First-principles data

We ran a search for hops corrected in HSE06 (with a learned potential, which alone relaxed some or all structures) on thortveitite-type Ge₂In₂O₇ in C2/m and found that its HSE06 diffusion barrier for interstitial copper along the most favourable path is 0.614 eV.

We ran DFT (r2SCAN) on trigonal FeIrO₆Sr in P312 and found that its weight fraction released as O₂ in the first step is 1.7 %.

When triclinic AsCu₂KS₃(101) surface in P-1 is calculated with DFT (r2SCAN), the surface formation energy is 0.32 J/m².

We ran DFT (r2SCAN) on the (131) surface of Nb3Be2B4 in Cmmm and found that its work function Φ is 4.50 eV.

When YAB (Al₃B₄O₁₂Y) is calculated with QSGW, the lowest direct quasiparticle bandgap at the QSGW level is 10.46 eV. As measured, it has an optical gap of 7.5 eV (ultraviolet transmission cutoff).

We ran DFT (r2SCAN) on cubic PtSiSr(110) surface in P2₁3 and found that its work function Φ is 2.44 eV.

We ran DFT (r2SCAN) on triclinic Co₆Ni₅ in P-1 and found that its magnetization M is 1.32 μB/atom.

When triclinic FeMoO₇V in P-1 is calculated with hybrid DFT (HSE06), the largest site-resolved magnetic moment is 4.05 μ_B, the saturation magnetisation μ_0M_s is 0.00 T and the E(lowest non-FM order) − E(FM) is -4 meV per magnetic atom. When it is measured, the ordered moment is 4 μB (for Fe, at 4 K, by neutron diffraction).

We ran r2SCAN+rVV10 on tetragonal Cs₃O₈Ta in I-42m and found that its modulus of elasticity in shear is 14 GPa and its tensile modulus is 37 GPa.

When tetragonal CsLiTe₂Zn in I-4m2 is calculated with r2SCAN+rVV10, the volumetric mass density is 4.98 g/cm³, the energy above the lowest-energy combination of other phases is -39 meV/atom and the E_coh per atom is 2.87 eV/atom.

We ran hybrid DFT (HSE06) on monoclinic Nb₄O₃₂SnSr₂₃ in Cm (remark: the magnetic order is undecided) and found that its magnetization M is 0.00 μB/atom.

When orthorhombic Dy₃GaO₆ in Cmc2₁ is calculated with DFT (r2SCAN), the volumetric mass density is 8.23 g/cm³ and the energy above the lowest-energy combination of other phases is -3 meV/atom.